GGA-PBEsol run on Ga2S3 (space group C2) (remark: without LO-TO splitting) finished: ω_max(Γ) = 391 cm-1; vs lab value: Ga2S3 (Cc): highest zone-centre phonon = 407 cm⁻¹ (powder, Raman scattering)
r2SCAN+rVV10 run on Lu2AgCuTe4 (space group P2/m) (remark: without LO-TO splitting) finished: ω_max(Γ) = 171 cm-1
r²SCAN run on BaGeTe2 (space group R-3m) (remark: without LO-TO splitting) finished: ω_max(Γ) = 134 cm-1
r2SCAN+rVV10 run on stannic sulfide (space group I41/amd) (remark: without LO-TO splitting) finished: ω_max(Γ) = 379 cm-1; vs lab value: SnS2 (P-3m1): highest zone-centre phonon = 339 cm⁻¹ (single crystal, room-temperature far-infrared reflectivity)
r²SCAN run on ThCr2Si2-type BaZn2P2 (remark: without LO-TO splitting) finished: ω_max(Γ) = 307 cm-1
r2SCAN+rVV10 run on mercuric molybdate (space group C2/c) (remark: without LO-TO splitting) finished: ω_max(Γ) = 926 cm-1
r²SCAN run on Cs2NaLuF6 (space group Fm-3m) (remark: without LO-TO splitting) finished: ω_max(Γ) = 479 cm-1
r²SCAN run on KThP3O10 (space group P212121) (remark: without LO-TO splitting) finished: ω_max(Γ) = 1262 cm-1
r2SCAN+rVV10 run on Bi2TeO4Br2 (space group I4/mmm) (remark: without LO-TO splitting) finished: ω_max(Γ) = 538 cm-1
r2SCAN+rVV10 run on PbBi2Po2Te2 (space group R-3m) (remark: without LO-TO splitting) finished: ω_max(Γ) = 130 cm-1
r²SCAN run on indium oxide hydroxide (space group Pmn21) (remark: without LO-TO splitting) finished: ω_max(Γ) = 2579 cm-1
r²SCAN run on LiSbPoO6 (space group P312) (remark: without LO-TO splitting) finished: ω_max(Γ) = 634 cm-1